Calculated properties

| formula | space group | case | observed | functional | remark | result |
|---|---|---|---|---|---|---|
| Na2Au2PbGe | Cm | neutral Na vacancy (site 2 of 2), 24-atom cell | - | r²SCAN | - | near-Fermi-level density of states (DOS, window half-width ≈ 0.4 eV) 0.310 states/eV per atom |
| HfZr2N3 | I4/mmm | V_Zr^{0} defect, 30-atom cell | - | GGA-PBEsol | - | near-Fermi-level density of states (DOS, window half-width ≈ 0.4 eV) 0.247 states/eV per atom |
| Pt3SSe3Te2 | P3m1 | Bi substituting for Se (site 3 of 3), 1 in 12 | - | optB88-vdW | - | near-Fermi-level density of states (DOS, window half-width ≈ 0.4 eV) 0.316 states/eV per atom |
| TaSiC2 | P63mc | N_C defect (next to 4 Si), 4.17% N | - | GGA-PBE | - | near-Fermi-level density of states (DOS, window half-width ≈ 0.4 eV) 0.281 states/eV per atom |
| rutile CrO2 | P42/mnm | Al substituting for Cr, 1 in 8 | - | r²SCAN | - | near-Fermi-level density of states (DOS, window half-width ≈ 0.4 eV) 0.281 states/eV per atom; spin polarisation of the electronic states near the Fermi level 99.89 %; total spin moment per cell 13 μB; highest spin magnetic moment among all atomic sites 2.218 μB |
| Si4Ge3Sn | P3m1 | Bi_Sn defect, 1 in 4 | - | r²SCAN | - | near-Fermi-level density of states (DOS, window half-width ≈ 0.4 eV) 0.143 states/eV per atom |
| SnSi5 | P-3m1 | In_Si defect (site 4 of 5), 1 in 30 | - | PW91 | - | near-Fermi-level density of states (DOS, window half-width ≈ 0.4 eV) 0.131 states/eV per atom |
| B5AlSb6 | P3m1 | Sn_B defect (site 3 of 5), 1 in 20 | - | GGA-PBEsol | doubtful | near-Fermi-level density of states (DOS, window half-width ≈ 0.4 eV) 0.140 states/eV per atom |
| Nb3B2 | P4/mbm | C_B defect, 1 in 12 | - | GGA-PBEsol | - | near-Fermi-level density of states (DOS, window half-width ≈ 0.4 eV) 0.304 states/eV per atom |
| W5MoN6 | Pmm2 | V_W^{0} defect (site 3 of 3), 24-atom cell | - | revPBE | doubtful: the average over energy may be far from the value at the Fermi level itself, and can even change the other way | near-Fermi-level density of states (DOS, window half-width ≈ 0.4 eV) 0.458 states/eV per atom |
| CSi7 | P-4m2 | - | - | GGA-PBEsol | - | near-Fermi-level density of states (DOS, window half-width ≈ 0.4 eV) 0.089 states/eV per atom |
| HfMoN2 | P-6m2 | - | - | SCAN | - | near-Fermi-level density of states (DOS, window half-width ≈ 0.4 eV) 0.258 states/eV per atom |
| Li4Mg3Hg | Im-3m | - | - | GGA-PBE | - | near-Fermi-level density of states (DOS, window half-width ≈ 0.4 eV) 0.397 states/eV per atom; maximum phonon frequency at Γ (simulation cell) 347.2 1/cm; E_mix (ref. LiHg and LiMg, both Pm-3m) -7.328 meV atom⁻¹ |
| BaPd2PSb | P4mm | - | - | GGA-PBEsol | doubtful | near-Fermi-level density of states (DOS, window half-width ≈ 0.4 eV) 0.428 states/eV per atom |
| bcc W | - | - | plasma energy = 7 eV (infrared surface-wave interferometry); W (Im-3m): product of resistivity and mean free path = 10.1 10⁻¹⁶ Ω m² (film, by Fuchs' model, Fuchs-Sondheimer fit of resistivity against thickness) | rev-vdW-DF2 | - | near-Fermi-level density of states (DOS, window half-width ≈ 0.4 eV) 0.485 states/eV per atom; isotropically averaged Drude plasma energy 7.730 eV; direction-averaged ρλ 8.075 10⁻¹⁶ Ω m² |
| Pt4SiGe3 | Pm | - | - | GGA-PBEsol | - | near-Fermi-level density of states (DOS, window half-width ≈ 0.4 eV) 0.262 states/eV per atom; E_mix (ref. PtSi and PtGe, both Pnma) 3.481 meV atom⁻¹ |
| Hf2Ti2C3N | R3m | - | - | GGA-PBEsol | - | near-Fermi-level density of states (DOS, window half-width ≈ 0.4 eV) 0.195 states/eV per atom |
| Ta3WN4 | P-6m2 | vanadium incorporated on the tantalum sublattice (site 2 of 2), 1 in 12 | - | GGA-PBEsol | - | near-Fermi-level density of states (DOS, window half-width ≈ 0.4 eV) 0.279 states/eV per atom |
| W2TiMoO8 | Cm | - | - | AM05 | - | near-Fermi-level density of states (DOS, window half-width ≈ 0.4 eV) 0.312 states/eV per atom |
| TiTaSi4 | F222 | Zr_Ta defect, 25% Zr | - | GGA-PBE | - | near-Fermi-level density of states (DOS, window half-width ≈ 0.4 eV) 0.262 states/eV per atom |
| Ti2RuAl | P4/mmm | - | - | DFT-LDA | doubtful: the average over energy may be far from the value at the Fermi level itself, and can even change the other way | near-Fermi-level density of states (DOS, window half-width ≈ 0.4 eV) 0.815 states/eV per atom |
| LiIn2 | P-3m1 | - | - | PBE+D3(BJ)+SOC | - | near-Fermi-level density of states (DOS, window half-width ≈ 0.4 eV) 0.348 states/eV per atom |
| NbWS2Se2 | Pm | - | - | DFT-LDA | - | near-Fermi-level density of states (DOS, window half-width ≈ 0.4 eV) 0.482 states/eV per atom |
| NbMo2S3Se3 | P3m1 | neutral Mo-on-Nb antisite, 36-atom cell | - | SCAN | doubtful | near-Fermi-level density of states (DOS, window half-width ≈ 0.4 eV) 0.196 states/eV per atom |